Calculated properties

Within PBEsol, Mg2STe [P3m1, trigonal] is found to have a calculated electronic band gap of 1.43 eV.
HfZrO4 [Pc, monoclinic] (-1% uniaxial strain along [010]) was studied in LDA, where its strain energy equals 0.995 meV atom⁻¹ and its uniaxial stress (tension positive) equals -2.987 GPa.
Within PBE+D3(BJ), TiReS2Se2 [R3m, rhombohedral] (on the lattice of WReS2Se2) is found to have an average nearest-neighbor distance of 2.433 Å and an average distance from the Ti site to its 6 nearest neighbors of 2.454 Å.
As measured, YTaO4 (P2/c) has an optical gap of 5.1 eV (at an unstated temperature, from absorption and luminescence, on a powder). Within HSE06@PBE, M'-YTaO4 [P2/c, monoclinic] (-0.5% biaxial strain in the (100) plane) is found to have a calculated electronic band gap of 5.92 eV.
Within PET-MAD-S 1.6 (machine-learned potential), Cd6Se5Te [Cm, monoclinic] (+0.8% biaxial strain in the (100) plane) is found to have a strain energy of 0.810 meV atom⁻¹ and a direction-averaged in-plane stress σip (positive for tension) of 0.526 GPa.
Within PBE+D3(BJ), SbVSe4 [P-6m2, hexagonal] (-2% biaxial strain in the (0001) plane) is found to have a magnetization M of 0.15 μ_B/atom.
Within PET-OMat-S (machine-learned potential), CdHgS2 [P3m1, trigonal] (remark: without LO-TO splitting) is found to have a highest Γ-point phonon frequency of 274 cm^-1.
Within PET-OMat-S (machine-learned potential), Gd2GeSi [Amm2, orthorhombic] (-1.6% biaxial strain in the (001) plane) is found to have a strain energy of 6.239 meV atom⁻¹ and a direction-averaged in-plane stress σip (positive for tension) of -2.700 GPa.
A sheet of BiScSTe2 was studied in HSE06, where its calculated electronic band gap equals 1.41 eV.
Zr6AlSb [C2/m] (-2% biaxial strain in the (001) plane) was studied in PBE, where its N(E) within ~0.2 eV of EF equals 1.123 states/eV per atom.
Pb2HfTiO6 [R3m, rhombohedral] (+0.5% biaxial strain in the (11-20) plane) was studied in GLLB-SC, where its calculated Eg (direct) equals 4.421 eV.
CSi9 [I-4, tetragonal] was studied in PBEsol, where its mean atomic volume equals 17.6 A^3/atom.